Computed values

## cubic PdK2Cl6(111) (Fm-3m), 5.7-Å-thick slab
r²SCAN results
ionization energy: 7.22 eV

## In3Ga3P3SbAs2 (Cm)
GGA-PBE results
remark: doubtful: it includes the strain energy of another functional's geometry
energy of formation: -0.20 eV/atom

## rhombohedral SnPbSSe (R3m)
GGA-PBE results
remark: doubtful: it includes the strain energy of another functional's geometry
energy of formation: -0.48 eV/atom

## GaAlP2 (Cm)
r²SCAN results
remark: doubtful: it includes the strain energy of another functional's geometry
energy of formation: -0.63 eV/atom

## WMoS2Te2 (Cm)
PET-OMat-S+D3(BJ) (machine-learned potential) results
energy of formation: -0.54 eV/atom

## monoclinic BiSbSeTe2 (Pm)
PBE+D3(BJ) results
energy of formation: -0.22 eV/atom

## monoclinic W3NbS5Te3 (Cm)
DFT-LDA results
remark: doubtful
density of states within about 0.4 eV of the Fermi level: 0.254 states/eV per atom

## triclinic WIn2Al4O12 (P1)
r²SCAN results
remark: doubtful
mean electron mass: 3.13 m_e

## orthorhombic ZrGeTe4 (Cmc21), 2D sheet, 2-layer
HSE results
electron affinity: 4.00 eV

## monoclinic Co5Fe2 (C2/m)
MACE-MPA-0 (machine-learned potential) results
volume: 11.3 Å³/atom

## tetragonal Al2RhCo(110) (P4/mmm), 4.2-Å-thick slab
GGA-PBE results
remark: doubtful
net moment: 0.24 μB/atom

## MoW, (001)-cut slab, slab thickness ca. 10 Å, Miller indices {211} referred to the underlying cubic lattice
GGA-PBEsol results
density of states within about 0.2 eV of the Fermi level: 0.708 states/eV per atom

## tetragonal AlGaCu2Se4 (I-4)
GGA-PBEsol results
computed widest gap near the Fermi level: 0.520 eV
computed gap between filled and empty levels: 0.520 eV
experiment: CuAl0.5Ga0.5Se2 (alloy): band gap = 2.21 eV (single crystal, 10 K, from A exciton series, wavelength-modulated reflectivity)

## orthorhombic TiWO4 (Pmmm)
GGA-PBE results
volume: 11.1 Å³/atom

## orthorhombic PdPtFe2(110) (Pmmm), 8.7-Å-thick slab
GGA-PBE results
work function: 4.89 eV

## Ti2CN (Pmmn), (010) surface, 8.5 Å film
GGA-PBEsol results
density of states within about 0.2 eV of the Fermi level: 0.212 states/eV per atom

## hexagonal TaGe2(0001) (P6222), 6.8-Å-thick slab
r²SCAN results
remark: doubtful: it includes the strain energy of another functional's geometry
surface energy: 1.94 J/m2

## δ-TiH2(110) (Fm-3m), 13.9-Å-thick slab
DFT-LDA results
work function: 3.57 eV

## delafossite InAgO2, Mg at the In position (Mg(In)), x_Mg = 14.3%
GGA-PBE results
remark: doubtful
net spin moment of the cell: 0.000 μB
largest spin moment on one atom: 0.000 μB

## gamma-GaSe (R3m), 2D sheet, 1-layer slab
MACE-MPA-0+D3(BJ) (machine-learned potential) results
energy of formation: -0.54 eV/atom

## orthorhombic PtZrSi(010) (Pnma), 5.9-Å-thick slab
GGA-PBE results
surface energy: 2.22 J/m2

## InAlPAs (Pmm2), Ge substituting for Al (site 1 of 3), 1 in 6
GGA-PBEsol results
lattice constant a: 4.119 Å
lattice constant b: 4.098 Å
lattice constant c: 17.14 Å
mean distance from the doped site to its 4 nearest neighbours: 2.423 Å
change in volume per atom: 0.370 %

## 4H-SnS2 (P63mc), 2D sheet, 5-layer
r²SCAN+rVV10 results
remark: doubtful
electron affinity: 5.38 eV
experiment: SnS2 (P-3m1): electron affinity = 4.24 eV

## hexagonal NbTaN2 (P-6)
GGA-PBEsol results
density of states within about 0.4 eV of the Fermi level: 0.131 states/eV per atom

## trigonal InTlN2 (P3m1), neutral Tl-on-In antisite defect (Tl(In)) (site 2 of 2), relative to the pure elements, supercell of 32 atoms
GGA-PBEsol results
defect formation energy: 1.69 eV

## orthorhombic MoW2(010) (Cmmm), 4.8-Å-thick slab
r²SCAN results
work function: 4.01 eV

## LaAu, (110) film, about 10 Å thick, with Y for the outermost La
GGA-PBE results
work function: 2.77 eV

## orthorhombic AlIn2N3(100) (Cmc21), 10.3-Å-thick slab
HSE06@PBE results
computed smallest direct gap: 1.789 eV

## monoclinic Ag2GeS3 (Cm), neutral S vacancy defect (Vac(S)) (next to 1 Ge), supercell of 36 atoms
GGA-PBEsol results
largest shift of a host atom: 0.907 Å

## tetragonal TiZrO4 (I-4m2), Sc at the Ti position (Sc(Ti)), (001)-oriented, in-plane biaxial strain of -1%, 1 of 5 sites doped
r²SCAN0 results
computed widest gap near the Fermi level: 3.522 eV
computed gap between filled and empty levels: 1.482 eV
net spin moment of the cell: 1 μB
largest spin moment on one atom: 0.260 μB
experiment: undoped TiZrO4 (alloy, Pbcn): band gap = 3.65 eV (diffuse reflectance at room temperature)

## cristobalite-like BPO4, neutral native B interstitial (B(i)), supercell of 30 atoms
HSE03 results
computed widest gap near the Fermi level: 2.707 eV
computed gap between filled and empty levels: 2.004 eV
net spin moment of the cell: 1 μB
largest spin moment on one atom: 0.385 μB

## orthorhombic GeSiO4(110) (C2221), 5.0-Å-thick slab
HSE06@PBE results
computed band gap: 6.26 eV